DFT results

Calculations on GaLa2Te in R-3m with DFT (PBEsol) yield a lowest Γ-point phonon frequency excluding acoustic modes (imaginary reported as negative) of 95.14 1/cm, a phonon-limited basal-plane resistivity at 300 K of 80.34 uOhm cm, a ρc (phonon-limited, 300 K) of 197.3 uOhm cm, a λep of 0.541 and an electron mean free path at 300 K of 2.808 nm.

Calculations on BeCdGe2Bi4 in I-4 with SevenNet-0 (machine-learned potential) yield a modulus of rigidity (Hill average) of 5.79 GPa, a Young's modulus (Voigt–Reuss–Hill average) of 16.49 GPa, a single-crystal elastic constant C11 of 42.52 GPa, a single-crystal elastic constant C12 of 34.31 GPa, a single-crystal elastic constant C13 of 32.30 GPa and a single-crystal elastic constant C33 of 41.44 GPa.

With r2SCAN+D3(BJ), we obtain for rubidium phosphide in P6/mmm (remark: doubtful: it includes the strain energy of another functional's geometry) an E_form of -0.22 eV atom⁻¹.

With DFT (PBEsol), we obtain for MgTlBiCl6 in P312 a lowest Γ-point phonon frequency excluding acoustic modes (imaginary reported as negative) of 27.37 1/cm, a relative permittivity εr (electronic contribution, averaged over directions) of 3.584, a direction-averaged n(0) of 1.893 and a refractive index difference ne − no of -0.069.

In the lab, Ga2O3 (β, monoclinic) shows a band gap of 4.8 eV (approximate). Calculations on gallium(III) oxide in R3m with DFT (PBEsol) yield a calculated band gap of 1.93 eV.

Calculations on Ni2Zn3Y in Cmmm with hybrid DFT (HSE06) yield a B0 of 105 GPa.

With DFT (r2SCAN), we obtain for Pb3Sr2GeSb3As in Cm a mean atomic volume of 32.5 A^3/atom.

In the lab, WS2 (P63/mmc) at ambient pressure shows a volume of 17.68 Å³/atom (diffraction). Calculations on 2H-tungsten disulphide in P63/mmc (P = 4 GPa) with r2SCAN+rVV10 yield a mean atomic volume of 16.9 A^3/atom.

With r2SCAN+D3(BJ), we obtain for VNb3S10 in Pm a mean atomic volume of 22.4 A^3/atom.

With DFT (PBEsol), we obtain for Al3ZnCa3Ge2 in P-62m (remark: without LO-TO splitting) a maximum zone-center phonon frequency (no LO-TO splitting) of 284 1/cm.

Calculations on BiBaRb in P63/mmc with MACE-MPA-0 (machine-learned potential) yield a modulus of rigidity (Hill average) of 11.56 GPa, a Young's modulus (Voigt–Reuss–Hill average) of 29.21 GPa, a single-crystal elastic constant C11 of 36.45 GPa, a single-crystal elastic constant C12 of 17.20 GPa, a single-crystal elastic constant C13 of 12.10 GPa and a single-crystal elastic constant C33 of 31.15 GPa.

With rVV10, we obtain for In3NiCo2 in C2/m (remark: doubtful: it includes the strain energy of another functional's geometry) an E_form of 0.26 eV atom⁻¹.